First-principles data

TaFe4Pd intermetallic (F-43m) / DFT (r2SCAN) (remark: without LO-TO splitting) / highest-frequency Γ mode without LO–TO splitting 430 cm⁻¹
L12 Ni3Ge (Pm-3m), +1.6% uniaxial strain along [111], other dimensions held / DFT-LDA (remark: without LO-TO splitting) / highest-frequency Γ mode without LO–TO splitting 299 cm⁻¹
lutetium zirconium fluoride LuZrF6 (Fm-3m) / DFT (r2SCAN) (remark: without LO-TO splitting) / highest-frequency Γ mode without LO–TO splitting 564 cm⁻¹
Pt2Mo-type VNi2 / PET-OMAD-S (machine-learned potential) (remark: without LO-TO splitting) / highest-frequency Γ mode without LO–TO splitting 279 cm⁻¹
In4GaAsSb4 (Imm2), -1.2% (001) biaxial strain / DFT (r2SCAN) (remark: without LO-TO splitting) / highest-frequency Γ mode without LO–TO splitting 213 cm⁻¹
Cs2Na2SIBr (I4mm) / DFT (PBEsol) (remark: without LO-TO splitting) / highest-frequency Γ mode without LO–TO splitting 313 cm⁻¹
Rh2CuAl3 (P3m1) / PET-MAD-S 1.6 (machine-learned potential) (remark: without LO-TO splitting) / highest-frequency Γ mode without LO–TO splitting 379 cm⁻¹
Ga2Al2TeS3Se2 (P1) / hybrid DFT (HSE06) (remark: without LO-TO splitting) / highest-frequency Γ mode without LO–TO splitting 489 cm⁻¹
MgYPd4 intermetallic (F-43m) / DFT (r2SCAN) (remark: without LO-TO splitting) / highest-frequency Γ mode without LO–TO splitting 289 cm⁻¹
ZrNbCN (P4/mmm) / PET-OMAD-S (machine-learned potential) (remark: without LO-TO splitting) / highest-frequency Γ mode without LO–TO splitting 573 cm⁻¹
SrCd2O3 (Immm) / MACE-MPA-0+D3(BJ) (machine-learned potential) (remark: without LO-TO splitting) / highest-frequency Γ mode without LO–TO splitting 509 cm⁻¹
zinc-blende HgSe (F-43m) / PET-OMat-S (machine-learned potential) (remark: without LO-TO splitting) / highest-frequency Γ mode without LO–TO splitting 114 cm⁻¹ [observed: highest zone-centre phonon = 132 cm⁻¹ (far-infrared reflectivity)]
barium zirconium oxide BaZrO3 (I4/mcm), +3% (001) biaxial strain / DFT (PBEsol) (remark: without LO-TO splitting) / highest-frequency Γ mode without LO–TO splitting 769 cm⁻¹ [observed: unstrained BaZrO3 (cubic perovskite, Pm-3m): highest zone-centre phonon = 516 cm⁻¹ (single crystal, infrared reflectivity with Kramers-Kronig analysis)]
BN (P-6m2), uniaxially strained by +1.5% along [0001] / vdW-DF-cx (remark: without LO-TO splitting) / highest-frequency Γ mode without LO–TO splitting 1386 cm⁻¹ [observed: unstrained BN (hexagonal, AA' stacking, P63/mmc): highest zone-centre phonon = 1366 cm⁻¹ (Raman spectroscopy)]
TiN (P-6m2), on the lattice of MoN / DFT (PBEsol) (remark: without LO-TO splitting) / highest-frequency Γ mode without LO–TO splitting 456 cm⁻¹
CdAg2SnTe4 (I-42m) / DFT (r2SCAN) (remark: without LO-TO splitting) / highest-frequency Γ mode without LO–TO splitting 182 cm⁻¹
CdSnGeO4 (Pmc21) / hybrid DFT (HSE06) (remark: without LO-TO splitting) / highest-frequency Γ mode without LO–TO splitting 675 cm⁻¹
Hg3Se2Te (C2) / DFT (r2SCAN) (remark: without LO-TO splitting) / highest-frequency Γ mode without LO–TO splitting 228 cm⁻¹
ReNb2S2Se4 (P3m1) / rVV10 (remark: without LO-TO splitting) / highest-frequency Γ mode without LO–TO splitting 354 cm⁻¹
scandium arsenide Sc3As2 (R-3m) / hybrid DFT (HSE06) (remark: without LO-TO splitting) / highest-frequency Γ mode without LO–TO splitting 263 cm⁻¹
BaAu2SnS2Se2 (C2) / MACE-MPA-0 (machine-learned potential) (remark: without LO-TO splitting) / highest-frequency Γ mode without LO–TO splitting 309 cm⁻¹
lanthanum ruthenium silicide LaRuSi (P4/nmm) / DFT (PBEsol) (remark: without LO-TO splitting) / highest-frequency Γ mode without LO–TO splitting 359 cm⁻¹
InAl5As3P3 (P3m1) / hybrid DFT (HSE06) (remark: without LO-TO splitting) / highest-frequency Γ mode without LO–TO splitting 468 cm⁻¹
Cu2CdSiS2Te2 (Fmm2), pressure: 2 GPa / DFT (r2SCAN) (remark: without LO-TO splitting) / highest-frequency Γ mode without LO–TO splitting 451 cm⁻¹